First-principles data

r²SCAN gives MgPd5Si (P4/mmm, tetragonal) an electrical resistivity at 300 K of 7.7 uOhm cm. r²SCAN predicts that YMgHgIn (F-43m, cubic) has an electrical resistivity at 300 K of 25.1 uOhm cm. r²SCAN gives Ni2PdBe3 (P4/mmm) an electrical resistivity at 300 K of 7.2 uOhm cm. GGA-PBEsol gives CaHg3 (P63/mmc) an electrical resistivity at 300 K of 19.9 uOhm cm. GGA-PBEsol gives ZrBe5 (P6/mmm, hexagonal) an electrical resistivity at 300 K of 31.8 uOhm cm. GGA-PBEsol gives Tc6RuRh (P-6m2, hexagonal) an electrical resistivity at 300 K of 17.5 uOhm cm. GGA-PBEsol predicts that CaPdCd (P-62m, hexagonal) has an electrical resistivity at 300 K of 10.4 uOhm cm. GGA-PBEsol gives cubic Laves phase MgZn2 an electrical resistivity at 300 K of 6.6 uOhm cm. In experiments on MgZn2 (P63/mmc), the resistivity is 18.975 μΩ cm (polycrystal, 313 K, electrical conductivity, deformed sample). GGA-PBEsol predicts that NiPtZn2 (I4/mmm, tetragonal) has an electrical resistivity at 300 K of 3.8 uOhm cm. r²SCAN gives ZrAs (Fm-3m) an electrical resistivity at 300 K of 41.1 uOhm cm. Experiment gives ZrAs (P63/mmc) a resistivity of 393 μΩ cm (powder, 300 K, four-lead). r²SCAN predicts that NaAlSn (P4/nmm, tetragonal) has an electrical resistivity at 300 K of 81.3 uOhm cm. GGA-PBEsol gives PdAu2Hg (P4/mmm, tetragonal) an electrical resistivity at 300 K of 4.7 uOhm cm. r²SCAN predicts that La2MgNi2 (P4/mbm, tetragonal) has an electrical resistivity at 300 K of 69.0 uOhm cm. r²SCAN gives NaIn2 (Cmcm, orthorhombic) an electrical resistivity at 300 K of 47.1 uOhm cm. GGA-PBEsol gives TiGeSb (P4/nmm, tetragonal) an electrical resistivity at 300 K of 21.3 uOhm cm. GGA-PBEsol gives ScNbOs2 (Fm-3m) an electrical resistivity at 300 K of 5.4 uOhm cm. GGA-PBEsol gives Hf2SiAsTe2 (P-4m2, tetragonal) an electrical resistivity at 300 K of 16.0 uOhm cm. r²SCAN predicts that LiPd (R-3m, rhombohedral) has an electrical resistivity at 300 K of 3.1 uOhm cm. GGA-PBEsol predicts that K3H (P-3m1, trigonal) has an electrical resistivity at 300 K of 18.9 uOhm cm. r²SCAN gives ZrGeSb (P4/nmm, tetragonal) an electrical resistivity at 300 K of 22.8 uOhm cm. GGA-PBEsol predicts that HfCd (P4/nmm, tetragonal) has an electrical resistivity at 300 K of 22.7 uOhm cm. GGA-PBEsol predicts that Ni2AlSi (P4/mmm, tetragonal) has an electrical resistivity at 300 K of 8.1 uOhm cm. r²SCAN gives V6RhGa (Pm-3, cubic) an electrical resistivity at 300 K of 97.5 uOhm cm. r²SCAN predicts that NiPd2Be3 (P4/mmm) has an electrical resistivity at 300 K of 8.0 uOhm cm.